Q: What does PBEsol give for Ti21N23 in P4/mmm?
A: The volume is 9.5 Å3/atom.

Q: What does r2SCAN give for WMgNaN3 in Pca21?
A: The volume is 14.3 Å3/atom.

Measurements on CuAlO2 (R-3m) find a volume of 10.04 Å³/atom (diffraction).
Q: What does HSE06 give for delafossite CuAlO2 in R-3m?
A: The volume is 10.0 Å3/atom.

Task: estimate the HSE06 result for SnGeSiO6 in P42nm.
Answer: volume 9.6 Å3/atom

Q: What does r2SCAN give for B82-AlZr2?
A: The volume is 20.6 Å3/atom.

Task: estimate the r2SCAN+rVV10 result for Sr4C27O6 in P321.
Answer: volume 11.6 Å3/atom

Q: What does r2SCAN give for Ti3CsO6 in Cmcm?
A: The volume is 16.5 Å3/atom.

Q: What does r2SCAN+rVV10 give for Sn2Ta3HS6 in P63/mcm?
A: The volume is 19.9 Å3/atom.

Task: estimate the r2SCAN result for Y5Ge6 in Cmmm.
Answer: volume 22.3 Å3/atom

Q: What does r2SCAN give for GaPtCoTi in F-43m?
A: The volume is 14.0 Å3/atom.

Q: What does r2SCAN+rVV10 give for Ti7S13 in P321?
A: The volume is 21.6 Å3/atom.

Q: What does r2SCAN give for AuCa8B5N10 in P4/mmm?
A: The volume is 15.1 Å3/atom.